We ran AM05 on AlB6N4P3 (R3m, no. 160) (under biaxial strain of +1.5% in the (0001) plane) (remark: doubtful: the gap is so narrow that the bands may be crossed or inverted) and found that its theoretical band gap is 0.1 eV. Measurements on unstrained SnS (orthorhombic (GeS-type, Pnma)) find a band gap of 1.16 eV (single crystal, 20 K, x-polarised optical absorption). We ran vdW-DF-cx on alpha-stannous sulfide (under biaxial strain of -1.2% in the (010) plane) (remark: doubtful: it relaxed to a cell whose proportions differ from the given one's by over 8%) and found that its theoretical band gap is 0.6 eV. When InSbTe2Se (P21/m) is calculated with r²SCAN+D3(BJ), the theoretical band gap is 0.1 eV. We ran MN12-L on zinc metasilicate (Amm2, no. 38) and found that its theoretical band gap is 2.8 eV. We ran LC-ωPBE on cubic dicalcium germanide (under biaxial strain of +0.75% in the (001) plane) and found that its theoretical band gap is 4.8 eV. We ran HSE06 on MgBi4O8 (P-1) (+2% biaxial strain in the (001) plane, other dimensions held) and found that its theoretical band gap is 1.9 eV. We ran PBEsol+D3 on Al8P3As4Sb (Pm) and found that its theoretical band gap is 0.7 eV. When ZnSr3O4 (Cmmm, no. 65) is calculated with rMGGAC, the theoretical band gap is 2.7 eV.